Calculated properties

Experiment gives Cd3(BO3)2 (Pnnm) a volume of 11.70 Å³/atom (290 K, diffraction). We ran DFT (r2SCAN) on Cd$_{3}$(BO$_{3}$)$_{2}$ [P$\bar{1}$] and found that its average volume per atom is 12 A^3/atom.
We ran DFT (r2SCAN) on the (10$\bar{1}$1) BaCa$_{7}$Mn$_{15}$BeP$_{16}$ surface [P3m1] and found that its γ$_{surf}$ is 0.6 J/m².
When V$_{2}$O$_{5}$ [P4/n] is calculated with r²SCAN+rVV10, the magnetic moment per atom is 0.0 μB/atom.
When Ru3Ga [C2] is calculated with DFT (r2SCAN), the shear modulus of elasticity is 124 GPa and the Young's modulus (Y) is 322 GPa.